When TaF₄ (I4/mmm) (-3% (001) biaxial strain, out-of-plane dimension fixed) is calculated with LDA (remark: without LO-TO splitting), the ω_max(Γ) is 711 1/cm.
When Cd2HgZnTeSe2S (Pm) is calculated with HSE06, the formation energy from the elements is -0.6 eV per atom.
When AgGaSe₂ (P4̄m2) (+0.8% uniaxial strain parallel to [110]) is calculated with PBEsol, the lowest optical phonon frequency at Γ (imaginary shown as negative) is 38.87 1/cm, the orientation-averaged phonon thermal conductivity at room temperature is 1.802 W/(m K), the basal-plane (⊥ c) lattice thermal conductivity at room temperature is 2.025 W/(m K), the κL along the c axis at room temperature is 1.354 W/(m K) and the average lattice thermal conductivity of the isotopically pure crystal at room temperature is 1.810 W/(m K). In the lab, unstrained AgGaSe2 (I-42d) shows a thermal conductivity of 1.1 W/(m K) (single crystal, in the basal plane) and a thermal conductivity of 1 W/(m K) (single crystal, along c). In the lab, unstrained AgGaSe2 (chalcopyrite, I-42d) shows a thermal conductivity of 0.011 W/(cm K) (single crystal).
When BeCu₂GeTe₄ (I4̄2m) (using the BeCu₂SiTe₄ cell parameters) is calculated with r2SCAN (remark: without LO-TO splitting), the ω_max(Γ) is 471 1/cm.
When alpha-WP₂ ((100) in-plane biaxial strain of +1.5%) is calculated with r2SCAN, the lowest optical phonon frequency at Γ (imaginary shown as negative) is 131.7 1/cm.
When Ga₄AsSb₃ (Amm2) is calculated with LAK (remark: doubtful: so small a gap may close between the k-points), the calculated E_gap is 0.1 eV. In the lab, GaAs0.25Sb0.75 (alloy, F-43m) shows a band gap of 0.68 eV (polycrystal, 300 K, optical).
We ran SevenNet-0 (machine-learned potential) on Hf₇ZrO₄ (Cm) and found that its highest zone-center phonon frequency of the computed cell is 639.3 1/cm and its E_mix (ref. Zr₂O and Hf₂O, both Pnnm) is -16.93 meV/atom.
When NbPd (P4/nmm) is calculated with PET-OMat-S (machine-learned potential), the lowest optical phonon frequency at Γ (imaginary shown as negative) is 132.2 1/cm.
We ran HSE03 on BeSnPAs (I2₁2₁2₁) and found that its effective mass of electrons is 0.31 m_e.
When zincblende LiI (F4̄3m) is calculated with PBEsol, the V/N is 32 Å³ per atom. As measured, LiI (Fm-3m) has a volume of 27.00 Å³/atom (diffraction).
We ran PBEsol on ZrNbWAl₉ (Fmm2) and found that its lowest optical phonon frequency at Γ (imaginary shown as negative) is 111.6 1/cm.
We ran r2SCAN on stannite-type Ag₂ZnSnS₄ ((001) in-plane biaxial strain of +1.5%) and found that its lowest optical phonon frequency at Γ (imaginary shown as negative) is 45.32 1/cm.
We ran MACE-MPA-0+D3(BJ) (machine-learned potential) on Tl₂Ga₂S₃Te (P3m1) and found that its formation energy from the elements is -0.3 eV per atom.
When In2GeBr2I2 (C2/m) (on the lattice of In2SnBr2I2) is calculated with HSE06, the calculated E_gap is 1.8 eV.
We ran PBEsol on K₂ScO₆Cl (Fm3̄m) and found that its effective mass of electrons is 0.68 m_e.
When Ni5AuSn6 (R-3) is calculated with r2SCAN, the density is 9.304 g/cm^3, the mean nearest-neighbour distance is 2.553 angstrom, the cell parameter a is 6.965 angstrom, the lattice parameter c is 15.33 angstrom, the average distance from Au to its 8 nearest neighbors is 2.732 angstrom and the average distance from Ni to its 8 nearest neighbors is 2.607 angstrom.
When RbLiZnF₆ (P312) (-1.5% uniaxial strain parallel to [0001]) is calculated with r2SCAN (remark: doubtful: the average over energy may be far from the value at the Fermi level itself, and can even change the other way), the density of states within about 0.2 eV of the Fermi energy is 1.140 states/eV per atom.
When Ni₃RhZr₈ (P422) is calculated with PBEsol, the bulk modulus B0 is 133 GPa.
When MgSnO3 (Cmcm) is calculated with rigid-ion Morse (force field), the V/N is 11 Å³ per atom.
We ran PBEsol on TaPt₂ (I4/mmm) and found that its elastic modulus C13 is 191.7 GPa, its elastic modulus C33 is 497.9 GPa, its elastic modulus C44 is 104.1 GPa and its ν_VRH is 0.376.
When In₂AlGaN₃P (Cm) is calculated with r2SCAN, the density of states within about 0.2 eV of the Fermi energy is 0.078 states/eV per atom.
When Hf₂N₂S (P3̄m1) (+0.75% uniaxial strain parallel to [0001]) is calculated with vdW-DF-cx, the energy relative to the unstrained structure is 0.549 meV/atom and the uniaxial stress (tension positive) is 1.628 GPa.
We ran PBEsol on SrRh₂B₂N (I4/mmm) (at 10 GPa) and found that its lowest optical phonon frequency at Γ (imaginary shown as negative) is 137.9 1/cm.
When CuHg2AlTe4 (I-42m) is calculated with PBEsol, the bulk modulus B0 is 49 GPa.